DFT results

At the MACE-MPA-0 (machine-learned potential) level, Sc2In2O in R-3m, rhombohedral shows a volume of 19 Å3/atom.
According to r2SCAN+rVV10, MgRh2In in R-3m, rhombohedral has a volume of 15 Å3/atom.
At the DFT-HSE06 level, Cd5SSeTe3 in R3m, rhombohedral (+0.8% uniaxial strain along [0001]) shows a volume of 32 Å3/atom.
As measured, AgAl (R-3m) has a volume of 17.18 Å³/atom (diffraction). According to DFT (LDA), AgAl in Pnma, orthorhombic has a volume of 16 Å3/atom.
According to DFT-r2SCAN, KAg2AlF6 in Fm-3m, cubic has a volume of 15 Å3/atom.
At the DFT-r2SCAN level, InGa2Al3P6 in P3m1, trigonal shows a volume of 21 Å3/atom.
At the DFT-PBEsol level, Ga7NAs6 in I-4m2, tetragonal shows a volume of 21 Å3/atom.
In the lab, unstrained BP (F-43m) shows a volume of 11.77 Å³/atom (diffraction). According to GFN1-xTB (tight binding), wurtzite BP in P63mc, hexagonal (+1.6% uniaxial strain along [11-20]) has a volume of 12 Å3/atom.
At the AM05 level, K2TlCl3 in Immm shows a volume of 32 Å3/atom.
According to PET-MAD-S 1.6+D3(BJ) (machine-learned potential), RbRhSe2 in R3m has a volume of 24 Å3/atom.
At the r2SCAN+SOC level, HfCuSi2 in P4/nmm, tetragonal shows a volume of 15 Å3/atom.
According to DFT-r2SCAN, YLuAl2O6 in R-3, rhombohedral has a volume of 12 Å3/atom.